DFT results

r²SCAN predicts that trigonal BaSi2 (P-3m1) has a mean atomic volume of 25.5 Å³/atom. In the lab, it shows a volume of 25.20 Å³/atom (diffraction).

HSE06+D3(BJ) gives stibnite Sb2S3 (Pnma) (+1.5% uniaxial strain along [001]) a calculated band gap Eg of 1.86 eV. Measurements on unstrained Sb2S3 (orthorhombic, Pnma) find a band gap of 1.72 eV (298 K, direct).